Calculated properties

| Compound | Symmetry | Functional | Result | measured |
|---|---|---|---|---|
| LaPd3Al2 | P6mm | DFT-r2SCAN | V/N 18.4 Å^3/atom | - |
| NbW2Os | P42/mmc, tetragonal | DFT-r2SCAN | enthalpy of formation -0.09 eV/atom | - |
| KFeMoF6 | Cm, monoclinic | r2SCAN+U | enthalpy of formation -2.78 eV/atom | - |
| α-tungsten monoboride | - | DFT-r2SCAN | crystallographic density Dx 15.58 g/cm³; energy relative to the most stable decomposition products -59 meV per atom; total DOS at the Fermi energy 0.29 per eV per atom | density = 16 g/cm³ (δ, tetragonal) |
| mercury(II) chloride (HgCl2) | Pnma, orthorhombic | DFT-HSE06 | calculated direct band gap 4.11 eV | optical gap = 4.45 eV (300 K, optical absorption edge) |
| CaFeO2 | P-4m2 | r2SCAN+U+rVV10 | crystallographic density Dx 4.30 g/cm³ | - |
| AgTaCl8 | P2/c, monoclinic | r2SCAN+rVV10 | magnetic moment per atom 0.00 Bohr magnetons per atom | - |
| orthorhombic BTO | - | DFT-r2SCAN | calculated direct band gap 3.10 eV | BaTiO3 (P4mm): smallest direct gap = 3.05 eV (298 K, optical absorption) |
| Ba4ScWReO12 | R3m, rhombohedral | DFT-r2SCAN | magnetic moment per atom 0.00 Bohr magnetons per atom | - |
| CsAlTeSe | Immm, orthorhombic | DFT-HSE06 | calculated E_gap 2.78 eV | - |
| Cu2MgO4 | P2/c, monoclinic | DFT (LDA) | magnetic moment per atom 0.00 Bohr magnetons per atom | - |
| Ca2Pt | Pnnm | DFT-PBE | crystallographic density Dx 4.78 g/cm³; energy relative to the most stable decomposition products 77 meV per atom; cohesive energy per atom 3.81 eV/atom; total DOS at the Fermi energy 0.25 per eV per atom | - |
| Mn3CP | Cmcm, orthorhombic | DFT-r2SCAN | crystallographic density Dx 6.28 g/cm³; energy relative to the most stable decomposition products 47 meV per atom; cohesive energy per atom 4.44 eV/atom; total DOS at the Fermi energy 0.42 per eV per atom | - |
| YFe4O6 | R-3m, rhombohedral | r2SCAN+U | maximum local magnetic moment 4.05 Bohr magnetons; Js 0.00 T; energy of the lowest non-ferromagnetic order relative to the ferromagnetic state -26 meV per magnetic atom | - |
| KNbN2 | Fd-3m, cubic | DFT-PBE | magnetic moment per atom 0.00 Bohr magnetons per atom | - |
| vacancy-ordered double perovskite potassium hexachloropalladate(IV) | - | the Bethe-Salpeter equation (on r2SCAN's bands) | lowest singlet exciton binding energy from the Bethe–Salpeter equation 1.242 eV; first bright exciton energy above S1 822 meV; energy of the first non-dark singlet exciton relative to the lowest singlet 822 meV; total oscillator strength of the first bright excitonic transition 0.10 per nm³; oscillator strength of the first bright exciton along its strongest polarization direction 0.1 per nm³; exciton singlet–triplet splitting 323.7 meV | - |